First-principles data

- HgCd3S3Se in P3m1, No. 156: PBEsol hole effective mass mh* harmonically averaged over directions 0.147 m_e, Voigt–Reuss–Hill shear modulus 16.25 GPa, E_Hill 44.60 GPa, stiffness matrix element C11 81.43 GPa, stiffness matrix element C12 49.91 GPa
- N2Se3O in Cc, No. 9: rVV10 calculated lowest direct band-gap energy E_dir 1.489 eV
- BeLi2SiTe4 in I-4: PET-OMat-S (machine-learned potential) (remark: without LO-TO splitting) maximum zone-center phonon frequency (no LO-TO splitting) 439 cm⁻¹
- BiTiSe2 in P-6m2, No. 187: rSCAN ⟨vF⟩ 6.675 10⁵ m/s, spin polarisation in the vicinity of the Fermi level 23.51 %, max. atomic spin moment ms 0.698 μB
- Hf4AsC2S in P-6m2, No. 187, on the lattice of Hf4AuC2S: r2SCAN resistivity ρ at 300 K 29.7 μΩ-cm
- PdAgP in F-43m, No. 216: vdW-DF-cx average volume per atom 16.7 Å³/atom
- IrCrSe in Cmcm, No. 63: optB88-vdW near-Fermi-level density of states (DOS, window half-width ≈ 0.2 eV) 0.465 states/eV per atom
- delafossite AgAlO2 in R-3m: HSE06 calculated band gap 2.87 eV [observed: band gap = 3.2 eV (3-layer polytype, powder, diffuse reflectance)]
- CsRbLi2Te2 in P4mm: AM05 average volume per atom 33.9 Å³/atom
- K2NiF4-type MnSr2O4, -1.2% biaxial strain in the (100) plane: PBEsol (remark: not the ground state) total magnetic moment per atom 0.43 μB/atom
- IrCo2Si3 in P4/mmm, No. 123: HSE06 average volume per atom 11.2 Å³/atom
- MoWNb2C4 in P3m1, No. 156: PET-OMat-S (machine-learned potential) (remark: without LO-TO splitting) maximum zone-center phonon frequency (no LO-TO splitting) 722 cm⁻¹
- Sc3Rb2KTe6 in Cm, No. 8: LDA (remark: doubtful) electron effective mass m* 0.58 m_e
- FeTa3 in P4/mmm, No. 123: PET-OMat-S (machine-learned potential) E_f -0.07 eV/atom
- SnSrN in P4/nmm, No. 129: HSE12s near-Fermi-level density of states (DOS, window half-width ≈ 0.2 eV) 0.155 states/eV per atom, Voigt–Reuss–Hill shear modulus 40.87 GPa, E_Hill 102.6 GPa, stiffness matrix element C11 94.12 GPa, stiffness matrix element C12 52.36 GPa, stiffness matrix element C13 33.77 GPa
- tetragonal Ru2Ge3: HSE06 calculated lowest direct band-gap energy E_dir 0.773 eV [observed: band gap = 0.34 eV (tetragonal high-temperature phase, high-temperature phase, gap derived from resistivity, resistivity vs temperature)]